Computed values

Task: estimate the BLYP result for W$_4$VN$_5$ (space group I4/m) (at a pressure of 3 GPa).
Answer: calculated energy gap 0.00 eV

Q: What does r²SCAN give for TiVO4 (space group Pc) (+1.5% uniaxial strain along [001])?
A: The density of states within about 0.4 eV of the Fermi energy is 0.259 states/eV per atom, the spin polarization near E$_F$ is 99.68 % and the largest local magnetic moment (spin contribution) is 1.040 μB.

Task: estimate the PBE result for BaCuFeAs2 (space group F222).
Answer: density ρ 6.288 g/cc, average distance from each atom to its closest neighbor 2.645 Å, a-axis lattice constant 5.807 Å, lattice parameter b 5.813 Å, cell parameter along the c axis 12.72 Å and avg. NN distance at the Cu site (4 neighbors) 2.446 Å

Task: estimate the r2SCAN+D3(BJ) result for BiSbTe$_3$ (space group P3m1) ([11$\bar{2}$0] axis strained by +4.5%, remaining dimensions unchanged).
Answer: energy relative to the unstrained structure 14.31 meV/atom and uniaxial normal stress (compression negative) 2.900 GPa

Task: estimate the r2SCAN+rVV10 result for PbZrO$_2$Br$_2$ (space group P4mm).
Answer: calculated energy gap 2.14 eV

Task: estimate the PBE result for Cu2GaAlO4 (space group P-3m1).
Answer: calculated energy gap 1.20 eV
Experimentally, CuAl0.5Ga0.5O2 (alloy, R-3m) has a band gap of 2.84 eV (optical absorption).

Task: estimate the LDA result for PbCd$_4$S$_4$Se (space group I$\bar{4}$m2) (-3% (100) biaxial strain).
Answer: energy relative to the unstrained structure 11.80 meV/atom and mean in-plane stress σ$_∥$ (positive = tensile) -2.218 GPa

Task: estimate the LDA+U result for Pb$_2$SSe (space group P3m1) (remark: doubtful).
Answer: atomic volume 32.2 Å^3/atom

Task: estimate the PBE result for a free-standing 2D crystal of Ga$_2$SeS.
Answer: electron affinity χ 3.95 eV

Q: What does PBEsol give for Mn$_2$TeSe (space group R$\bar{3}$m)?
A: The calculated energy gap is 0.00 eV.
In the lab, Mn2TeSe (alloy, P63mc) shows a band gap of 2.7 eV (film, UV-visible optical transmission).

Q: What does PBE give for rhombohedral Sb (-1% (0001) biaxial strain)?
A: The atomic volume is 31.6 Å^3/atom.
As measured, unstrained Sb (R-3m) has a volume of 29.99 Å³/atom (78 K, diffraction).

Task: estimate the PBEsol result for BaPtSb (space group P$\bar{6}$m2).
Answer: density of states within about 0.2 eV of the Fermi energy 0.660 states/eV per atom